DFT results

We ran BEEF-vdW on cubic LiZrCu₄ (space group F4̄3m, no. 216) and found that its mean atomic volume is 14.5 Å^3/atom.
In the lab, unstrained HfO2 (P21/c) shows a volume of 11.53 Å³/atom (diffraction). We ran PBEsol on anatase HfO₂ (-1% uniaxial strain along [001]) and found that its mean atomic volume is 13.7 Å^3/atom.
We ran WC on tetragonal La₂AsTe (space group P4/mmm, no. 123) and found that its mean atomic volume is 30.7 Å^3/atom.
Experiment gives V3Sn (Pm-3n) a volume of 15.35 Å³/atom (diffraction). When tetragonal V₃Sn (space group P4/mmm, no. 123) is calculated with BEEF-vdW, the mean atomic volume is 15.5 Å^3/atom.
When CaAgO2 (space group P4/mmm) is calculated with r²SCAN, the mean atomic volume is 13.4 Å^3/atom.
We ran OFR2 on Ca2MgSbAs (space group Cmc21) and found that its mean atomic volume is 26.4 Å^3/atom.
We ran HSE06 on chalcopyrite CdSnSb₂ (+2.4% biaxial strain in the (100) plane) and found that its mean atomic volume is 35.6 Å^3/atom.
We ran HSE06 on rhombohedral Cs₂AgI (space group R3m, no. 160) and found that its mean atomic volume is 60.0 Å^3/atom.
When L12-ordered Ni₃Co is calculated with r²SCAN, the mean atomic volume is 10.6 Å^3/atom.
When monoclinic MgZn₂Ge₃As₆ (space group C2, no. 5) is calculated with HSE06, the mean atomic volume is 23.4 Å^3/atom.
When rhombohedral SnPbS₂ (space group R3̄m, no. 166) is calculated with r²SCAN, the mean atomic volume is 25.6 Å^3/atom.
When cubic Rh₇Al (space group Fm3̄m, no. 225) is calculated with r2SCAN+rVV10, the mean atomic volume is 13.6 Å^3/atom.
When tetragonal Mn₄Pd₃Cu (space group P4/mmm, no. 123) is calculated with PET-OMat-S (machine-learned potential) (remark: not the ground state), the mean atomic volume is 14.7 Å^3/atom.
Measurements on BCl3 (P63/m) at ambient pressure find a volume of 26.21 Å³/atom (diffraction). We ran PBEsol+D3(BJ) on hexagonal BCl₃ (space group P6₃/m, no. 176) (at 4 GPa) and found that its mean atomic volume is 18.9 Å^3/atom.
We ran PET-OMat-S (machine-learned potential) on Mg2Zn6S5Se3 (space group P3m1) and found that its mean atomic volume is 22.2 Å^3/atom.
When PtPd2 (space group Cmcm) (-4.5% uniaxial strain along [001]) is calculated with HSE06, the mean atomic volume is 15.0 Å^3/atom.
When monoclinic ordered Hf₀.₅Zr₀.₅S₂ (space group C2/c, no. 15) is calculated with r2SCAN+rVV10, the mean atomic volume is 22.6 Å^3/atom.
When tetragonal Zn₂Y₆Ga₃Si (space group I4mm, no. 107) is calculated with r2SCAN+SOC, the mean atomic volume is 22.4 Å^3/atom.
We ran PBEsol on Ti3Si4C7 (space group R3m) (-1% biaxial strain in the (10-10) plane) and found that its mean atomic volume is 11.2 Å^3/atom.
We ran HSE06 on Be3ZnTe4 (space group P-43m) and found that its mean atomic volume is 23.9 Å^3/atom.
When tetragonal Al₂CO (space group I4̄2d, no. 122) is calculated with r²SCAN, the mean atomic volume is 11.1 Å^3/atom.
When monoclinic La₃Bi₆Sb₂As (space group C2/m, no. 12) is calculated with SOGGA11 (remark: doubtful: the cell isn't fully relaxed), the mean atomic volume is 29.1 Å^3/atom.
When rhombohedral MgVN₂ (space group R3̄m, no. 166) is calculated with TM, the mean atomic volume is 9.1 Å^3/atom.
When rhombohedral SrZnAsI (space group R3̄m, no. 166) is calculated with r2SCAN+D3(BJ), the mean atomic volume is 29.5 Å^3/atom.
When cubic ScCo₄Zn (space group F4̄3m, no. 216) (+1.5% uniaxial strain along [111]) is calculated with PBEsol, the mean atomic volume is 12.4 Å^3/atom.
When tetragonal Nb₂S (space group P4/nmm, no. 129) (+1% uniaxial strain along [110]) is calculated with r2SCAN+D3(BJ), the mean atomic volume is 17.0 Å^3/atom.
We ran HSE06 on tetragonal ZnLa₂N₂ (space group I4/mmm, no. 139) and found that its mean atomic volume is 18.1 Å^3/atom.
When cubic Sr₈RuIr₃ (space group Pm3̄m, no. 221) is calculated with TM, the mean atomic volume is 31.2 Å^3/atom.
We ran PET-OMAD-S (machine-learned potential) on tetragonal MgCd₂S₃ (space group I4̄m2, no. 119) and found that its mean atomic volume is 24.0 Å^3/atom.
When CdCu2O3 (space group Pmmn) is calculated with BEEF-vdW, the mean atomic volume is 12.8 Å^3/atom.
We ran PBEsol on monoclinic Au₂HfCl₂Br₄ (space group C2/m, no. 12) and found that its mean atomic volume is 33.9 Å^3/atom.
We ran OFR2 on Sc3Pd2Ni (space group P4/mmm) (-1% uniaxial strain along [110]) and found that its mean atomic volume is 16.8 Å^3/atom.